Simulation summary

## HgCd2Te3 (space group Imm2)
HSE06 with spin-orbit coupling results
computed band gap: 0.64 eV

## hexagonal Mo₃Te₅ (space group P6₃/mmc)
r2SCAN+rVV10 results
formation energy: -0.08 eV per atom

## monoclinic Se (space group P2₁/c), non-spin-polarized
r2SCAN+rVV10 results
computed least direct gap: 1.57 eV
observed: Se (β, P21/c): band gap 1.74 eV

## monoclinic Ni₃Mn₂NbO₈ (space group C2/m)
r2SCAN+U results
largest atomic moment: 3.77 μB
magnetisation: 0.53 T
size of the spin polarisation at Fermi level: 100 %
lead of parallel spins over the best other order: -22 meV per magnetic atom

## monoclinic Sc₅Si₂ (space group C2/m)
DFT (r2SCAN) results
volume: 21.6 Å³ per atom

## orthorhombic YAl₂N₃ (space group Cmc2₁)
hybrid DFT (HSE06) results
computed least direct gap: 3.55 eV

## orthorhombic Cr₃Rh₅ (space group Amm2), j: 0.85, double counting: fixed, bands: r2scan, kelvin: 600
r2SCAN+DMFT at 600 K with J = 0.85 eV and a fixed double counting results
magnetic ions' share of the states at the poorer edge of the gap by DMFT, taken as 0 if there is no gap or a wide band sets it: 0.00 %

## monoclinic CoNiIr₃In₂ (space group Cm)
DFT (r2SCAN) results
volume: 14.9 Å³ per atom

## triclinic PtVSbS₆ (space group P1̄)
r2SCAN+rVV10 results
net magnetic moment: 0.00 μB per atom

## trigonal SrRu₂O₆ (space group P3̄1m)
hybrid DFT (HSE06) results
largest atomic moment: 1.56 μB
magnetisation: 0.00 T
lead of parallel spins over the best other order: -127.9 meV per magnetic atom
observed: ordered moment 1.471 μB (for Ru, 20 K, neutron powder diffraction)

## tetragonal Ti₂CrGa₅ (space group P4/mmm)
DFT (r2SCAN) results
largest atomic moment: 2.72 μB
magnetisation: 0.00 T
size of the spin polarisation at Fermi level: 0.00 %
lead of parallel spins over the best other order: -32 meV per magnetic atom

## hexagonal BaMnCrO₆ (space group P6₃mc)
r2SCAN+U results
formation energy: -1.95 eV per atom